Computed values

## half-Heusler NiSiZr
r2SCAN results
bulk modulus B: 157 GPa

## SrNbO2 (P-1)
r2SCAN results
calculated density: 5.61 g/cc
energy relative to the most stable decomposition products: 77 meV per atom
E$_{coh}$: 6.09 eV/atom
density of states at the Fermi level: 0.15 per eV per atom

## Nb$_{2}$ScSiSn$_{2}$Zr$_{2}$ (Ima2, No. 46)
r2SCAN results
computed bandgap: 0.00 eV

## HNO$_{3}$Si$_{2}$ (R$\bar{3}$m, No. 166)
r2SCAN+rVV10 results
magnetic moment per atom: 0.00 μB/atom

## CCl$_{3}$Cs$_{4}$NO (I4mm, No. 107), (1 1 0) slab
r2SCAN results
E$_{surf}$: 0.20 J/m2

## LiNbO3-type ZnSnO3 (R3c)
r2SCAN results
E$_{form}$: -1.74 eV/atom

## CaGa$_{2}$Te$_{6}$W (P$\bar{1}$, No. 2)
r2SCAN results
E$_{form}$: -0.56 eV/atom

## S$_{2}$Yb (Pa$\bar{3}$, No. 205)
r2SCAN results
average volume per atom: 23.3 A^3/atom
measured: S2Yb (P4/nmm): volume = 19.06 Å³/atom (diffraction)

## Al$_{2}$Pd$_{3}$S$_{6}$ (Im$\bar{3}$m, No. 229)
HSE06 with spin-orbit coupling results
computed bandgap: 0.67 eV

## Al$_{4}$As$_{2}$Se$_{3}$ (Cc, No. 9)
r2SCAN results
computed bandgap: 2.05 eV

## CrHfNSe$_{2}$ (C2/m, No. 12)
r2SCAN+rVV10 results
magnetic moment per atom: 0.00 μB/atom

## BaTe$_{4}$Y$_{2}$ (Pnma, No. 62), gap: HSE06, wavelength: 589, thickness: 500
r2SCAN with independent particles and HSE06's gap results
polarization anisotropy of the absorption onset: 0.22 eV
α at λ = 589 nm: 0.71 per μm
maximum theoretical power conversion efficiency (PCE) of a solar absorber layer 500 nm thick: 13.9 %
high-frequency dielectric constant ε$_{∞}$ in the independent-particle approximation: 7.32